Simulation summary

Within rSCAN, CrB-type NbB (+0.75% biaxial strain in the (001) plane) is found to have a calculated band gap of 0.00 eV. Experimentally, unstrained NbB (Cmcm) has a band gap of 0 eV (a metal, no gap).

Pd1 Pt2 Ta1 in Pmmn was studied in r2SCAN+rVV10, where its density of states within about 0.2 eV of the Fermi level equals 0.405 states/eV per atom.

Within r²SCAN, monoclinic NbTe$_{2}$ in C2/m (+0.75% uniaxial strain along [010]) is found to have a longest distance from Nb to its first shell of neighbours of 2.931 Å and a mean transverse strain of -0.194 %.

Co4Ni in Immm (-2% biaxial strain in the (100) plane) was studied in GGA-PBEsol, where its lattice constant a equals 2.472 Å, its lattice constant b equals 3.415 Å, its lattice constant c equals 11.96 Å, its density equals 9.684 g/cm³, its mean distance to the nearest neighbour equals 2.381 Å and its shortest distance from Ni to its first shell of neighbours equals 2.390 Å.

As1 C2 Cr4 Ge1 in P-6m2 was studied in HSE, where its density of states within about 0.2 eV of the Fermi level equals 0.213 states/eV per atom, its spin polarisation near the Fermi level equals -13.91 % and its largest spin moment on one atom equals 2.843 μB.

D022 VAl$_{3}$ was studied in HSE, where its energy of formation equals -0.38 eV per atom. Measurements on it find a formation enthalpy of -111 kJ/mol, or -0.288 eV per atom (at 298 K, by calorimetry).

Within r²SCAN, Ag2 Ba1 Ge1 S1 Se3 in Cm is found to have a volume of 26.1 Å³ per atom.

Au4 Pd3 Ta2 in C2/m was studied in GGA-PBEsol (remark: without LO-TO splitting), where its top optical phonon equals 196 cm⁻¹.

Within PBEsol+DMFT, Fe2 Mg1 Mn1 N1 in P4/mmm (-1% biaxial strain in the (001) plane) is found to have a largest lasting moment of a d shell in the paramagnet of 1.995 μB and a largest instantaneous moment of a d shell of 2.628 μB.

Within r²SCAN, Eu1 La1 Mg2 in Fm-3m is found to have a density of states within about 0.2 eV of the Fermi level of 1.300 states/eV per atom, a mean Fermi velocity of 2.509 10⁵ m/s, a spin polarisation near the Fermi level of 41.70 % and a largest spin moment on one atom of 6.573 μB.

Within GGA-PBEsol, CsCl-type CoSi in Pm-3m (spins alternating (111) planes) is found to have a density of 6.889 g/cm³ and a mean distance to the nearest neighbour of 2.388 Å. Experiment gives CoSi (FeSi type, P213) a density of 6.571 g/cm³ (X-ray).

Co2FeB2 in P4/mbm was studied in OFR2, where its density of states within about 0.2 eV of the Fermi level equals 0.927 states/eV per atom, its spin polarisation near the Fermi level equals -26.61 % and its largest spin moment on one atom equals 1.982 μB.

Within SevenNet-0 (machine-learned potential), Cu2 Ga3 Ni1 Sc2 Zr1 in Ima2 is found to have a transverse speed of sound in a polycrystal of 1.676 km/s and an elastic Debye temperature of 223.3 K.

Within HLE17, Co1 Ir1 Si2 V2 in P-4m2 (remark: doubtful) is found to have a mean electron mass of 0.32 electron masses.

Within LDA, Hf2 Nb1 O8 Ti1 in Cm (remark: doubtful: the average over energy may be far from the value at the Fermi level itself, and can even change the other way) is found to have a density of states within about 0.4 eV of the Fermi level of 0.600 states/eV per atom.

Within rev-vdW-DF2, In1 Te3 in Cmcm is found to have an energy of formation of -0.05 eV per atom.